Task: estimate the PET-OMat-S (machine-learned potential) result for InAl₅P₂As₄ (Pmm2, no. 25) (biaxial ε_∥ = -1.2%, (010) plane).
Answer: atomic volume 23.1 Å³ per atom

Task: estimate the DFT (PBE) result for PtNiAl₂ (P2₁, no. 4) (biaxial ε_∥ = -1.6%, (010) plane).
Answer: near-Fermi-level density of states (DOS, window half-width ≈ 0.2 eV) 0.221 states/eV per atom, energy relative to the unstrained structure 6.750 meV per atom and direction-averaged in-plane stress σ_ip (positive for tension) -5.048 GPa

Measurements on Ti3C2Ge (MAX phase, P63/mmc) at ambient pressure find a band gap of 0 eV (a metal, no gap).
Task: estimate the r2SCAN meta-GGA result for Ti3C2Ge (P63/mmc) (at 1.5 GPa).
Answer: calculated band gap E_g 0.00 eV

Q: What does SevenNet-0+D3(BJ) (machine-learned potential) give for MgSnO₂ (P4mm, no. 99) (pressure: 2 GPa)?
A: The atomic volume is 14.8 Å³ per atom.

Q: What does PET-MAD-S 1.6 (machine-learned potential) give for tantalum(V) oxide (Pmm2, no. 25) (biaxial ε_∥ = -1%, (001) plane)?
A: The energy relative to the unstrained structure is 2.836 meV per atom and the direction-averaged in-plane stress σ_ip (positive for tension) is -3.708 GPa.

Q: What does PW91 give for NiCuAl₂ (P4/mmm, no. 123)?
A: The E_form is -0.45 eV per atom.

Q: What does SevenNet-l3i5 (machine-learned potential) give for TaZn₂ (Fd3̄m, no. 227)?
A: The E_form is -0.10 eV per atom.

Q: What does DFT (PBEsol) give for NaCrN2 (I-42d) (+1.6% biaxial strain in the (001) plane)?
A: The near-Fermi-level density of states (DOS, window half-width ≈ 0.2 eV) is 0.507 states/eV per atom, the spin polarisation in the vicinity of the Fermi level is 15.77 % and the maximum atom-resolved spin moment is 0.754 Bohr magnetons.

Q: What does DFT (PBEsol) give for HfZrH₄ (Imma, no. 74) (remark: doubtful: the cells may differ in a second way, such as a distortion that only some of them made, so their differences needn't come from the stated change)?
A: The atomic volume is 8.7 Å³ per atom.

Q: What does HSE06@PBE give for Na2TaNbO6 (P4/mmm)?
A: The calculated band gap E_g is 3.59 eV.

As measured, BaAg2SnSe4 (I222) has a volume of 27.81 Å³/atom (298 K, diffraction).
Q: What does DFT (PBE) give for BaAg2SnSe4 (I222)?
A: The atomic volume is 29.6 Å³ per atom.

Q: What does revPBE give for LaFeSi (P4/nmm)?
A: The calculated band gap E_g is 0.00 eV.

Q: What does DFT (PBEsol) give for Si₅GeN₈ (Pm, no. 6) (biaxial ε_∥ = -0.8%, (100) plane)?
A: The calculated minimum direct band gap is 4.246 eV.

Task: estimate the PBE+U result for Sr3YNiO6 (R-3c).
Answer: E_form -2.85 eV per atom

Task: estimate the DFT (PBEsol) result for GaIn2AlO6 (R3).
Answer: Debye temperature from elastic constants 537.5 K

Q: What does r2SCAN meta-GGA give for a sheet of ReSeTe?
A: The lowest optical phonon frequency at Γ (imaginary shown as negative) is 104.4 1/cm.

Experiment gives unstrained NiFe (alloy, Fm-3m) a saturation moment per atom of 1.64 μB (magnetic induction).
Task: estimate the DFT-LDA result for L10 NiFe (under uniaxial strain of +3% in the [001] direction).
Answer: total magnetic moment per atom 1.42 μB per atom

Q: What does AM05 give for NaKHgTe2 (P-4m2) (remark: doubtful: it relaxed to a cell whose proportions differ from the given one's by over 8%)?
A: The calculated band gap E_g is 0.00 eV.

Q: What does DFT (PBEsol) give for La2TaNbO8 (P2) (+1% uniaxial strain along [001])?
A: The calculated band gap E_g is 3.50 eV.

Q: What does r²SCAN+SOC give for NbW₃S₈ (Pmm2, no. 25)?
A: The near-Fermi-level density of states (DOS, window half-width ≈ 0.4 eV) is 0.214 states/eV per atom.

Task: estimate the DFT-LDA result for PbCdSeTe (R3m, no. 160).
Answer: E_form -0.38 eV per atom

Task: estimate the DFT (PBEsol) result for InBAl₂As₄ (Pm, no. 6).
Answer: directionally averaged hole effective mass (harmonic mean) 0.169 mₑ

Q: What does rev-vdW-DF2 give for PbGeO2 (Cmc21) (on the lattice of SnGeO2)?
A: The calculated minimum direct band gap is 1.788 eV.

Task: estimate the rVV10 result for Sn3SiC2 (P3m1) (remark: doubtful).
Answer: near-Fermi-level density of states (DOS, window half-width ≈ 0.2 eV) 0.280 states/eV per atom